First-principles data

The neutral Ge vacancy in SrCuGe (P6_3/mmc) (24-site supercell, all Δμ = 0 relative to the elemental phases) was studied in SevenNet-l3i5 (machine-learned potential), where its energy of formation equals 1.5 eV.
The (010) surface plane of HgZn2SSe2 (Cm) (d_slab = 6.0 Å) was studied in r²SCAN+D4+SOC (remark: doubtful: it includes the strain energy of another functional's geometry), where its surface energy equals 0.5 J/m².
The (101) surface plane of U2N2Te (I4/mmm) (d_slab = 3.7 Å) was studied in HSEsol (remark: doubtful: it includes the strain energy of another functional's geometry), where its surface energy equals 1.0 J/m².
The (10-11) surface plane of Ti8Ta6Al (R-3) (d_slab = 11.8 Å) was studied in PET-MAD-S 1.6 (machine-learned potential), where its surface energy equals 2.5 J/m².
A neutral Zn-on-Ge antisite (site 1 of 2) in Zn3In2Ge3N8 (Cmm2) (32-atom cell) was studied in PBEsol, where its D(E) averaged from about 0.4 eV below to about 0.4 eV above EF equals 0.229 states/eV per atom.
Within HISS, the (10-10) surface plane of Cd2ZnSe3 (P31m) (d_slab = 18.8 Å) is found to have a calculated minimum direct band gap of 2.484 eV. Experimentally, bulk Cd2ZnSe3 (alloy, P63mc) has a band gap of 1.99 eV (295 K, photoluminescence).
The (001) surface plane of W2Mo13 (P-1) (d_slab = 12.8 Å) was studied in HSE06 (remark: doubtful: it includes the strain energy of another functional's geometry), where its surface energy equals 3.8 J/m².
Ga incorporated on the B sublattice in a sheet of BSe (substituted fraction x = 1/32) was studied in MACE-MPA-0 (machine-learned potential), where its energy of substitution equals 0.4 eV.
Within HSE06, the neutral Y vacancy in La3Y2ScTe6 (C2/m) (36-site supercell, all Δμ = 0 relative to the elemental phases) (remark: doubtful: it includes the strain energy of another functional's geometry) is found to have an energy of formation of 0.8 eV.
Within HISS, the (100) surface plane of CaPtPdGa2 (P4/nmm) (d_slab = 4.1 Å) is found to have a vacuum work function of 3.8 eV.
Within r²SCAN+SOC, Cu2NiZnTe4 (I-42m) is found to have a D(E) averaged from about 0.4 eV below to about 0.4 eV above EF of 0.685 states/eV per atom.
Within HSEsol, Li incorporated on the Pd sublattice in LaRhPdGa2 (I-4m2) (substituted fraction x = 1/5) is found to have a D(E) averaged from about 0.4 eV below to about 0.4 eV above EF of 0.486 states/eV per atom.
Within r2SCAN, a neutral Na-on-Li antisite in NaLiPo (P4/nmm) (24-atom cell) is found to have an average outward displacement of the defect's nearest neighbors of 0.104 Å and a maximum host-atom displacement of 0.104 Å.
NbPdGa (I4mm) was studied in HISS, where its calculated Eg equals 0.0 eV.
Within optB86b-vdW, the (010) surface plane of SiGe2N4 (P2_1/m) (d_slab = 7.6 Å) (remark: doubtful: it includes the strain energy of another functional's geometry) is found to have a surface energy of 2.5 J/m².
Fe incorporated on the Ni sublattice in CoNiAl6 (P-6m2) (substituted fraction x = 1/4) was studied in PBEsol, where its energy of substitution equals -0.6 eV.